Simulation summary

DFT-PBEsol predicts that Sn2Fe (space group Fddd, no. 70) (ferromagnetic) has a net magnetic moment of 0.52 μB/atom. DFT (r2SCAN) predicts that WZr2Hf3N6 (space group P3m1, no. 156) has a volume of 11.5 Å³/atom. DFT-PBEsol gives alpha-CdUO4 a volume of 12.4 Å³/atom. Measurements on CdUO4 (Cmmm) find a volume of 14.09 Å³/atom (diffraction). HSE06+D3(BJ) predicts that C18H12F4 (space group P-1, no. 2) (remark: doubtful) has a mean electron effective mass of 1.95 m_e. TM gives Ti8C2N3 (space group C2/m, no. 12) (biaxially strained by +1.5% in the (001) plane) a density of states within about 0.4 eV of the Fermi level of 0.530 states/eV per atom. SevenNet-0 (machine-learned potential) predicts that NbCo2Si (space group Fm-3m) has a volume of 12.6 Å³/atom. DFT-PBEsol predicts that RhNiKCl6 (space group P312, no. 149) has a lattice constant a of 6.069 Å, a lattice constant c of 7.016 Å, a density of 3.068 g/cm³ and a mean distance to the nearest neighbour of 2.414 Å. rev-vdW-DF2 predicts that GeSe (space group F-43m, no. 216) has a volume of 31.3 Å³/atom. In experiments on GeSe (Pnma), the volume is 22.91 Å³/atom (diffraction).